Computed values

When LuIr2Al3 (space group P6/mmm) is calculated with LDA, the heat of formation is -0.78 eV atom⁻¹.
We ran optB88-vdW on CuGeBi (space group F-43m) and found that its atomic volume is 22.6 Å³/atom.
We ran B3LYP on ScInAl2N4 (space group R-3m) and found that its theoretical band gap E_g is 3.10 eV.
We ran PBEsol on Ti3Ta3C4Si2 (space group P3m1) and found that its heat of formation is -0.82 eV atom⁻¹.
When CsK2Tl3I6 (space group Cm) is calculated with PBEsol, the CBM effective mass is 0.36 m_e.
When NaRhSe2 (space group R-3m) (on the lattice of NaRhS2) is calculated with HISS, the theoretical smallest direct gap is 2.503 eV.
We ran PET-MAD-S 1.6 (machine-learned potential) on CaAgCu4 (space group F-43m) and found that its Hill shear modulus is 37.85 GPa, its Hill-averaged Young's modulus is 97.98 GPa, its elastic stiffness constant C11 is 124.5 GPa, its elastic stiffness constant C12 is 56.93 GPa, its elastic stiffness constant C44 is 40.82 GPa and its Voigt-Reuss-Hill Poisson ratio ν_VRH is 0.294.
We ran PBEsol on Mg2InN (space group R-3m) and found that its bulk modulus K is 65 GPa.
When NiCu2Sn (space group P4/mmm) is calculated with vdW-DF-C09, the heat of formation is 0.00 eV atom⁻¹. Measurements on NiCu2Sn (alloy, Fm-3m) find a formation enthalpy of -56.39 kJ/mol (298 K, tin solution drop calorimetry).
We ran PBEsol+DMFT on CrHfAs2 (space group P-3m1) and found that its largest screened d-shell local moment in the paramagnetic phase is 3.265 μB and its largest unscreened (instantaneous) d-shell local moment is 3.521 μB.
We ran r2SCAN on Fe6ZnSi (space group P4/mmm) (remark: doubtful: it relaxed to a cell whose proportions differ from the given one's by over 8%) and found that its net magnetization is 1.85 μB per atom.
We ran HSE06 on ordered Mg0.2Cd0.8Te (space group R3m) (+2.25% uniaxial strain along [1-100], other dimensions held) and found that its theoretical smallest direct gap is 1.602 eV, its strain energy is 3.376 meV per atom and its σ_uniaxial (tensile > 0) is 1.357 GPa.